- Ca2YPt2PdGa3 [Amm2], at 3 GPa: r2SCAN+SOC average volume per atom 19.1 A^3/atom
- Ni2BC [P-1]: PBEsol average volume per atom 8.3 A^3/atom
- AgInSe2 [P42/m], +0.5% uniaxial strain along [100]: HSE06 average volume per atom 38.5 A^3/atom [observed: unstrained AgInSe2 (I-42d): volume 27.27 Å³/atom (diffraction)]
- SnGe4Si7 [Cm], -3% biaxial strain in the (010) plane: PBEsol average volume per atom 21.0 A^3/atom
- Se [R-3m], at 4 GPa: r2SCAN+D3(BJ) average volume per atom 23.3 A^3/atom [observed: Se (P21/c) at ambient pressure: volume 28.47 Å³/atom (173 K, diffraction)]
- Y3Ru2In [P4/mmm], -1% uniaxial strain along [100]: HSEsol average volume per atom 21.1 A^3/atom
- Pb4MnSe2Te3 [I4mm], -1.2% biaxial strain in the (001) plane: PBEsol (remark: not the ground state) average volume per atom 28.9 A^3/atom
- Nb7Rh6 [R-3m]: r2SCAN average volume per atom 16.1 A^3/atom
- Sr3Sc2O7 [I4/mmm]: PBEsol average volume per atom 14.3 A^3/atom
- Zr4RuPd [P4/mmm]: PET-OMat-S (machine-learned potential) average volume per atom 19.7 A^3/atom
- Bi12HfO20 [I23], +3.6% biaxial strain in the (001) plane: PET-OMAD-S (machine-learned potential) average volume per atom 16.9 A^3/atom
- Pb9Sb8S21 [C2/c]: r2SCAN average volume per atom 26.9 A^3/atom [observed: volume 25.10 Å³/atom (diffraction)]
- Pd8Ge2Bi [C2/m]: r2SCAN average volume per atom 16.1 A^3/atom
- Zr2CoPd3Ge3 [Amm2]: HSE06 average volume per atom 15.9 A^3/atom
- Sc2AuIn [P4/mmm]: HSE06 average volume per atom 21.1 A^3/atom
- Ca2SSe [I-42d]: r2SCAN average volume per atom 33.2 A^3/atom